[DFT-PBEsol] BeSiP2 in I-42d, tetragonal: formation energy = -0.38 eV per atom
[PET-OMat-S (machine-learned potential)] SnMoGe2 in Pmc2_1, orthorhombic: volume = 21.1 Å³ per atom
[TASK] LaLiSTe in R-3m, rhombohedral: calculated smallest direct gap = 3.543 eV
[DFT-HSE06] ZnTl2Cl2 in I4/mmm, tetragonal: calculated band gap = 2.85 eV
[DFT-r2SCAN] Ag2Al2Se3S in C2 (remark: doubtful): hole mass (harmonic mean over directions) = 0.588 m_e
[HSE12s] SrAuH3 in R3m, rhombohedral: calculated smallest direct gap = 3.095 eV, hole mass (harmonic mean over directions) = 0.680 m_e
[mTASK] LaNbS4 in C2/c, monoclinic: calculated band gap = 0.98 eV
[DFT-r2SCAN] Mg2Cd3S3Se2 in R3m, +3% biaxial strain in the (0001) plane (remark: without LO-TO splitting): highest zone-center phonon = 356 cm⁻¹
[DFT-r2SCAN] MgAg2SiS4 in I-42m, on the lattice of MgAg2GeS4 (remark: without LO-TO splitting): highest zone-center phonon = 491 cm⁻¹
[MACE-MPA-0 (machine-learned potential)] CoAuSn4 in P4/mmm, tetragonal: lowest optical phonon at the zone centre (negative if imaginary) = 51.14 cm⁻¹
[DFT-HSE06] TaTi2InB in P4/mmm: density of states within about 0.2 eV of the Fermi level = 0.493 states/eV per atom, shear modulus (Hill average) = 97.71 GPa, Young's modulus (Hill average) = 243.2 GPa, elastic constant C11 = 318.4 GPa, elastic constant C12 = 64.95 GPa, elastic constant C13 = 73.79 GPa
[DFT-PBEsol] CaBi2O6 in P-31m, trigonal: volume = 14.7 Å³ per atom
[PET-OMAD-S (machine-learned potential)] K4CdAs2 in R-3m, rhombohedral: shear modulus (Hill average) = 7.18 GPa, Young's modulus (Hill average) = 18.56 GPa, elastic constant C11 = 26.13 GPa, elastic constant C12 = 8.45 GPa, elastic constant C13 = 7.77 GPa, elastic constant C33 = 34.91 GPa
[PET-OMAD-S (machine-learned potential)] Ga5As4Sb in I-4m2: elastic constant C44 = 46.21 GPa, Poisson's ratio (Hill average) = 0.249, Vickers hardness (empirical estimate) = 5.361 GPa, longitudinal speed of sound in a polycrystal = 4.448 km/s, transverse speed of sound in a polycrystal = 2.571 km/s, elastic Debye temperature = 295.4 K
[PET-OMat-S (machine-learned potential)] Hf3Zn2In in P4/mmm, -0.5% uniaxial strain along [001]: volume = 19.3 Å³ per atom
[DFT-PBEsol] In2LuAlS6 in R3, rhombohedral: volume = 20.9 Å³ per atom
[DFT-HSE06] WAlS4 in Cmmm, orthorhombic, shear strain of +5.4% between the [100] and [001] directions: calculated band gap = 0.00 eV
[DFT-r2SCAN] ordered In0.25Ga0.5Al0.25As in P3m1, trigonal: lowest optical phonon at the zone centre (negative if imaginary) = 43.09 cm⁻¹, mean lattice thermal conductivity at 300 K = 21.47 W/(m K), lattice thermal conductivity across the c axis at 300 K = 24.72 W/(m K), mean lattice thermal conductivity at 300 K with a single isotope of each element = 21.69 W/(m K)
[G0W0+BSE] zinc(II) oxide in P6_3/m, hexagonal: refractive index at 589 nm with excitons = 1.951; vs measured: ZnO (phase not stated): refractive index = 2.01 (single value)
[MACE-MPA-0+D3(BJ) (machine-learned potential)] lutetium tantalate in I4_1/a, tetragonal: volume = 11.8 Å³ per atom; vs measured: LuTaO4 (P2/c): volume = 11.92 Å³/atom (diffraction)
[LAK] MgZrIrIn in F-43m, cubic: calculated band gap = 0.87 eV
[SevenNet-0 (machine-learned potential)] CaAl2O4 in P21/m, +0.8% biaxial strain in the (001) plane: lowest optical phonon at the zone centre (negative if imaginary) = 122.4 cm⁻¹
[DFT-r2SCAN] ordered In0.4Ga0.2Al0.4Sb in R3m, rhombohedral: formation energy = -0.23 eV per atom
[DFT-PBEsol] LaPt3B in P4mm, tetragonal: phonon-limited resistivity at 300 K = 8.2 μΩ cm